Calculated properties

tetragonal SnSiC₂ [P-4m2]
functional: LDA
calculated width of the largest electronic gap close to EF: 1.080 eV
calculated energy separation between the highest filled and lowest empty states: 1.080 eV

Al2AsSb [R3m], neutral Al-on-Sb antisite, 28-atom cell
functional: revPBE+D3(BJ)
calculated width of the largest electronic gap close to EF: 0.206 eV
calculated energy separation between the highest filled and lowest empty states: 0.000 eV

trigonal Mo₂W₂S₃Se₅ [P3m1], vanadium-on-Mo substitution (site 1 of 2), 1/6 substitution
functional: LDA
calculated width of the largest electronic gap close to EF: 0.240 eV
calculated energy separation between the highest filled and lowest empty states: 0.000 eV

4H-SiC [P63mc], under +1% of biaxial strain in the (0001) plane
functional: PBEsol0
calculated width of the largest electronic gap close to EF: 3.858 eV
calculated energy separation between the highest filled and lowest empty states: 3.858 eV
lab value: unstrained SiC (4H, P63mc): band gap 3.26 eV (300 K)

Cd5STe4 [Cm], neutral Cd vacancy (site 2 of 5), 30-atom cell
functional: r²SCAN
calculated width of the largest electronic gap close to EF: 1.337 eV
calculated energy separation between the highest filled and lowest empty states: 0.000 eV

monoclinic Al₅InPAs₅ [Cm]
functional: mBJ
calculated width of the largest electronic gap close to EF: 1.877 eV
calculated energy separation between the highest filled and lowest empty states: 1.877 eV

orthorhombic tantalum pentoxide (Ta₂O₅) [Pbam], Nb-on-Ta substitution, 1/8 substitution
functional: GGA-PBEsol
calculated width of the largest electronic gap close to EF: 2.864 eV
calculated energy separation between the highest filled and lowest empty states: 2.864 eV
lab value: undoped Ta2O5 (phase not stated): band gap 3.85 eV (crystalline)

trigonal In₂GaP₂As [P3m1]
functional: PBE+D3(BJ)
calculated width of the largest electronic gap close to EF: 0.317 eV
calculated energy separation between the highest filled and lowest empty states: 0.317 eV

tetragonal HfNb₂O₆ [P4₂/mnm]
functional: HSE
calculated width of the largest electronic gap close to EF: 1.985 eV
calculated energy separation between the highest filled and lowest empty states: 1.187 eV

monoclinic In₂RbCsTe₄ [C2], P-on-Te substitution (site 2 of 2), 1/16 substitution
functional: r2SCAN+D3(BJ)-ATM
calculated width of the largest electronic gap close to EF: 1.157 eV
calculated energy separation between the highest filled and lowest empty states: 0.509 eV

tetragonal barium titanate [P4mm], neutral Ti-site vacancy, cell size N_atoms = 40
functional: r2SCAN+D3(BJ)-ATM
calculated width of the largest electronic gap close to EF: 2.626 eV
calculated energy separation between the highest filled and lowest empty states: 0.000 eV
lab value: undoped BaTiO3 (P4mm): band gap 3.2 eV

shcherbinaite (vanadium pentoxide)
functional: WC
calculated width of the largest electronic gap close to EF: 1.785 eV
calculated energy separation between the highest filled and lowest empty states: 1.785 eV
lab value: optical gap 2.2 eV (orthorhombic, single crystal, optical absorption edge)

cubic barium zirconate, vanadium-on-Zr substitution, 1/8 substitution
functional: GGA-PBE
calculated width of the largest electronic gap close to EF: 1.659 eV
calculated energy separation between the highest filled and lowest empty states: 0.000 eV
lab value: undoped BaZrO3 (cubic perovskite, Pm-3m): band gap 5.33 eV

trigonal Ga₃InSe₄ [P3m1], neutral Se-site vacancy (site 2 of 4), cell size N_atoms = 32
functional: PBE+D3(BJ)
calculated width of the largest electronic gap close to EF: 0.379 eV
calculated energy separation between the highest filled and lowest empty states: 0.296 eV

tetragonal Ge₅SiN₈ [I-4], neutral N self-interstitial, cell size N_atoms = 28
functional: PBE0@PBE
calculated width of the largest electronic gap close to EF: 2.352 eV
calculated energy separation between the highest filled and lowest empty states: 2.352 eV
total spin moment ms of the cell: 1 μ_B
highest spin magnetic moment among all atomic sites: 0.174 μ_B

rhombohedral AlGaO₃ [R-3], neutral Al-on-Ga antisite, cell size N_atoms = 40
functional: HSE06@PBE
calculated width of the largest electronic gap close to EF: 5.980 eV
calculated energy separation between the highest filled and lowest empty states: 5.980 eV
lab value: AlGaO3 (alloy, R-3c): band gap 6.45 eV (film, XPS energy-loss onset)

orthorhombic zirconia (ZrO₂) [Pbcn]
functional: GGA-PBE
calculated width of the largest electronic gap close to EF: 4.248 eV
calculated energy separation between the highest filled and lowest empty states: 4.248 eV
lab value: ZrO2 (phase not stated): band gap 5.6 eV

rhombohedral copper chromium disulfide (CuCrS₂) [R3m], Br-on-S substitution (6-fold site), 1/14 substitution
functional: LDA
remark: doubtful: the moment doesn't fit the electron count, so bands are partly filled on this k-mesh
calculated width of the largest electronic gap close to EF: 0.309 eV
calculated energy separation between the highest filled and lowest empty states: 0.000 eV
lab value: CuCrS2 (R3m): band gap 0.83 eV (nanostructure, UV-vis-NIR absorption)

rutile TiO2 [P42/mnm], N substituting for O, under -1.2% of biaxial strain in the (001) plane, 1 in 16
functional: r²SCAN
remark: doubtful
calculated width of the largest electronic gap close to EF: 1.041 eV
lab value: undoped TiO2 (rutile, P42/mnm): band gap 3.05 eV

rhombohedral Ta₂LiNaO₆ [R3]
functional: HSE06@PBE
calculated width of the largest electronic gap close to EF: 5.204 eV
calculated energy separation between the highest filled and lowest empty states: 5.204 eV

trigonal In₆SbAs₂P₃ [P31m]
functional: HSE
calculated width of the largest electronic gap close to EF: 0.698 eV
calculated energy separation between the highest filled and lowest empty states: 0.698 eV

Pb2SnTiO6 [Pm], neutral Sn-on-Pb antisite, 30-atom cell
functional: GGA-PBE
calculated width of the largest electronic gap close to EF: 1.711 eV
calculated energy separation between the highest filled and lowest empty states: 1.711 eV

rhombohedral AlInO₃ [R32], S-on-O substitution (next to 2 Al and 2 In), 1/24 substitution
functional: HSE06@PBE
calculated width of the largest electronic gap close to EF: 3.419 eV
calculated energy separation between the highest filled and lowest empty states: 3.419 eV

Bi2O2Se [I4/mmm], neutral Bi vacancy, 25-atom cell
functional: PBE0
remark: doubtful: the moment doesn't fit the electron count, so bands are partly filled on this k-mesh
calculated width of the largest electronic gap close to EF: 1.555 eV
calculated energy separation between the highest filled and lowest empty states: 0.000 eV
total spin moment ms of the cell: 1.499 μ_B
highest spin magnetic moment among all atomic sites: 0.219 μ_B